Computed values

- S3 Sn1 Zn1 in R3c, #161: PET-OMat-S+D3(BJ) (machine-learned potential) volume 20.1 Å³ per atom
- Mn3HgSTe3 in P3m1: DFT-PBEsol formation energy -0.02 eV per atom
- PbAlGeH in P3m1: DFT (LDA) density of states within about 0.2 eV of the Fermi level 0.127 states/eV per atom
- O8 Ta3 V1 in P2/m, #10: CHGNet 0.3.0 (machine-learned potential) volume 12.2 Å³ per atom
- Pd1 S1 Se1 in P2₁/c, #14: rev-vdW-DF2 volume 20.0 Å³ per atom
- tetragonal barium titanate, uniaxial strain ε = +1% along [100]: DFT-PBEsol (remark: without LO-TO splitting) highest zone-center phonon 514 cm⁻¹; vs experiment: unstrained BaTiO3 (P4mm): highest zone-centre phonon = 519 cm⁻¹ (polycrystal, Raman)
- ordered MoS₁.₅Se₀.₅ in P2₁/m, #11, uniaxial strain ε = +1.5% along [010]: GFN1-xTB (tight binding) (remark: doubtful: it relaxed to a cell whose proportions differ from the given one's by over 8%) calculated smallest direct gap 1.237 eV
- AgAlS2 in P3m1, +2% uniaxial strain along [1-100], other dimensions held: DFT-r2SCAN electron effective mass 0.22 electron masses
- Mn2 Ti1 in P6₃/mmc, #194: DFT-r2SCAN (remark: doubtful) density of states within about 0.4 eV of the Fermi level 0.758 states/eV per atom, spin polarisation near the Fermi level 33.29 %, largest spin moment on one atom 2.203 μB
- Co3 Eu2 In1 Sm1 in Cmcm, #63: PBE+U lattice constant a 4.304 Å, lattice constant b 11.08 Å, lattice constant c 13.44 Å
- O4 Pd1 Rb3 V1 in Cmcm, #63: DFT-r2SCAN magnetic moment 0.00 μB per atom
- Al1 In2 N5 Sc2 in C2/m, #12, uniaxial strain ε = +0.75% along [010]: DFT-r2SCAN lattice constant a 10.59 Å, lattice constant b 3.208 Å, lattice constant c 7.764 Å, density 6.061 g/cm³, mean distance to the nearest neighbour 2.179 Å, shortest distance from In to its first shell of neighbours 2.219 Å
- ScPb2NbO6 in Pmm2: DFT-r2SCAN lattice constant a 4.018 Å, lattice constant b 8.089 Å, density 7.731 g/cm³, mean distance to the nearest neighbour 2.040 Å, longest distance from Nb to its first shell of neighbours 2.034 Å
- ordered Mg₀.₂Zn₀.₈O in Cm, #8, biaxially strained by -0.5% in the (100) plane: DFT-r2SCAN longest distance from Mg to its first shell of neighbours 1.960 Å, strain normal to the (100) plane 0.559 %
- cubic cobalt diselenide: SevenNet-0 (machine-learned potential) volume 16.7 Å³ per atom; vs experiment: volume = 16.76 Å³/atom (diffraction)
- As1 Cl1 Ga1 Li1 in I2₁2₁2₁, #24, under an applied pressure of 1.5 GPa: DFT-PBE longest distance from As to its first shell of neighbours 2.598 Å, change in volume -5.089 %
- zirconium(IV) nitride in I-43d, #220: HSE06@PBE calculated band gap 2.73 eV; vs experiment: Zr3N4 (cubic Th3P4 type, I-43d): band gap = 1.6 eV (direct; spectroscopy combined with theory, soft X-ray spectroscopy)
- zinc blende Si₀.₅Ge₀.₅, biaxially strained by +1.5% in the (001) plane: Tersoff (force field) (remark: without LO-TO splitting) highest zone-center phonon 444 cm⁻¹; vs experiment: Si0.5Ge0.5 (diamond-type random alloy, Fd-3m): highest zone-centre phonon = 490 cm⁻¹ (film, 300 K, Raman scattering)
- MgSiAs2O8 in Amm2: DFT-r2SCAN formation energy -1.84 eV per atom
- ordered MgS₀.₈Se₀.₂ in R3m, #160: r2SCAN0 calculated smallest direct gap 4.859 eV
- Cs2MoZnF6 in Fm-3m: RPBE+U calculated band gap 0.00 eV
- B1 aluminum nitride: PBE+D3 volume 8.3 Å³ per atom; vs experiment: AlN (P63mc): volume = 10.43 Å³/atom (diffraction)
- Zn2GeSiN4 in Pc, -0.5% uniaxial strain along [001]: DFT-PBE volume 11.1 Å³ per atom
- O6 Re1 W1 in P4/mmm, #123, under an applied pressure of 5 GPa: vdW-DF-cx density of states within about 0.2 eV of the Fermi level 0.153 states/eV per atom
- Nb1 S1 Se1 in P-6m2, #187, +1.5% (0001) biaxial strain, out-of-plane dimension fixed: PBE+D3(BJ) energy relative to the unstrained cell 5.319 meV/atom, mean in-plane stress, positive in tension 3.147 GPa
- indium monosulfide in P6₃/mmc, #194, hexagonal wurtzite as starting point: r2SCAN+rVV10 volume 26.6 Å³ per atom; vs experiment: InS (Pnnm): volume = 23.29 Å³/atom (diffraction)
- Hg1 Mn1 S2 in P3m1, #156, cell parameters taken from CdHgS₂: DFT (LDA) (remark: doubtful) density of states within about 0.2 eV of the Fermi level 0.038 states/eV per atom, spin polarisation near the Fermi level 43.44 %
- K2TaSbO6 in R-3, on the lattice of Ag2TaSbO6: DFT-PBEsol calculated smallest direct gap 3.510 eV
- galena (lead sulfide): DFT-r2SCAN density 7.456 g/cm³, mean distance to the nearest neighbour 2.987 Å, lattice constant a 5.974 Å, mean distance from the Pb site to its 6 nearest neighbours 2.987 Å; vs experiment: density = 7.5 g/cm³ (cubic), a = 5.93 Å (rock salt, 298 K)
- Hf1 N4 V3 in R-3m, #166: GFN1-xTB (tight binding) (remark: doubtful: it relaxed to a cell whose proportions differ from the given one's by over 8%) elastic constant C44 75.64 GPa
- Bi2 Fe1 O6 Ru1 in C2/m, #12, under an applied pressure of 3 GPa: DFT-PBEsol density of states within about 0.2 eV of the Fermi level 0.616 states/eV per atom, spin polarisation near the Fermi level -31.71 %, largest spin moment on one atom 2.838 μB
- H4 Mg3 Se5 in P-3m1, #164: PBE+D3(BJ) calculated smallest direct gap 2.504 eV